Computed values

Q: What does DFT (r2SCAN) give for monoclinic NbMo3N4 [P2/m, monoclinic] (ε_[001] = -1.5%, uniaxial)?
A: The cell length a is 4.981 Å, the lattice constant b is 2.892 Å, the lattice constant c is 5.625 Å, the calculated density is 8.949 g/cc, the mean nearest-neighbour distance is 2.173 Å and the d_min(N–first shell) is 2.165 Å.

In the lab, unstrained AlF3 (R-3c) shows a volume of 10.90 Å³/atom (diffraction).
Task: estimate the DFT (r2SCAN) result for AlF3 [Pm-3m] (-1% biaxial strain in the (001) plane).
Answer: volume 11.4 A^3/atom

Task: estimate the DFT (PBEsol) result for TaVRu2 [P4/mmm] (-2.25% biaxial strain in the (001) plane).
Answer: density of states N(E) averaged over approximately E_F ± 0.2 eV 0.835 states/eV per atom, mean magnitude of the group velocity on the Fermi surface 4.097 10⁵ m/s, strain energy per atom 15.43 meV/atom and half-trace of the in-plane stress tensor (compression negative) -8.150 GPa

Task: estimate the DFT (LDA) result for MoSSe [P-6m2] (P-6m2 order with 30% unlike pairs).
Answer: volume 18.3 A^3/atom

Q: What does DFT (PBE) give for a sheet of ordered AlSe0.5S0.5 (in-plane ε_xx = ε_yy = -1%) (remark: doubtful)?
A: The conduction-band effective mass is 0.56 m_e.

Task: estimate the DFT (PBE) result for monoclinic NbTiSi4 [C2/m, monoclinic] (+1.5% biaxial strain parallel to (001)).
Answer: density of states N(E) averaged over approximately E_F ± 0.4 eV 0.425 states/eV per atom

Q: What does DFT (LDA) give for tetragonal Ba2RuNbO6 [P4/mmm, tetragonal]?
A: The density of states N(E) averaged over approximately E_F ± 0.2 eV is 0.418 states/eV per atom, the spin polarization around the Fermi energy is -4.61 % and the largest local spin magnetic moment μ_spin is 0.361 μ_B.

Q: What does DFT (r2SCAN) give for K4CdAs2 [R-3m]?
A: The conduction-band effective mass is 0.26 m_e.

Q: What does SevenNet-l3i5 (machine-learned potential) give for cubic NbMo [Pm-3m, cubic]?
A: The bulk elastic modulus is 220 GPa.

Task: estimate the DFT (r2SCAN) result for SrNbO3 [P4/mbm] (+1.6% uniaxial strain along [001]).
Answer: density of states N(E) averaged over approximately E_F ± 0.2 eV 0.253 states/eV per atom

Q: What does r2SCAN+rVV10 give for monoclinic GeHf3O8 [C2, monoclinic] ([001]–[010] shear strain: +3.38%)?
A: The theoretical electronic band gap is 4.94 eV.

Q: What does rev-vdW-DF2 give for monoclinic ordered Sc1.5Al0.5BN3 [Cm, monoclinic] (constrained to the Ga3AlB2N6 lattice)?
A: The conduction-band effective mass is 1.60 m_e.

Q: What does DFT (PBE) give for fluorite-type CoSi2 [Fm-3m, cubic] (under an applied pressure of 3 GPa)?
A: The density of states N(E) averaged over approximately E_F ± 0.2 eV is 0.346 states/eV per atom and the mean magnitude of the group velocity on the Fermi surface is 7.420 10⁵ m/s.

Task: estimate the MEAM (force field) result for tetragonal Ni5Pd3 [I4/mmm, tetragonal] (-1% biaxial strain parallel to (001)).
Answer: strain energy per atom 1.674 meV/atom and half-trace of the in-plane stress tensor (compression negative) -2.163 GPa

Task: estimate the SCAN result for a sheet of ordered WS0.5Se1.5 (uniaxial strain of +2% in the sheet plane, transverse to the shortest primitive vector) (remark: doubtful).
Answer: ionisation energy 5.33 eV

Q: What does DFT (PBEsol) give for CdMnTe2 [Cm] (+1.2% uniaxial strain along [010])?
A: The volume is 31.8 A^3/atom.

Q: What does DFT (LDA) give for cubic ZrNbF6 [Fm-3m, cubic]?
A: The density of states N(E) averaged over approximately E_F ± 0.2 eV is 0.892 states/eV per atom.

Q: What does DFT (PBE) give for monoclinic PtIrGeSi [Pm, monoclinic]?
A: The volume is 15.8 A^3/atom.

Q: What does DFT (PBE) give for ZrFeC4 [I4/mmm]?
A: The theoretical band gap on the k-point mesh, which may exceed the true gap (0 if below 0.1 eV) is 0.00 eV.

Q: What does DFT (r2SCAN) give for tetragonal Sr2MnTeO6 [I4/m, tetragonal] (remark: not the ground state)?
A: The conduction-band effective mass is 0.55 m_e.

Q: What does DFT (r2SCAN) give for orthorhombic Fe2PtCo [Cmmm, orthorhombic] (remark: doubtful: it includes the strain energy of another functional's geometry)?
A: The ΔE_f is -0.12 eV per atom.

Q: What does revPBE give for alpha-NaAlO2 [R-3m, rhombohedral] ([1-100] axis strained by +1%, remaining dimensions unchanged) (remark: doubtful)?
A: The hole effective mass (harmonic mean over directions) is 2.422 m_e.

Task: estimate the BLYP result for tetragonal NaLaZr2O6 [P4/mmm, tetragonal].
Answer: theoretical direct band gap 3.359 eV

Task: estimate the DFT (LDA) result for Mn2CoPd [P4/mmm] (-1% uniaxial strain along [001]).
Answer: net spin moment 2.22 μ_B/atom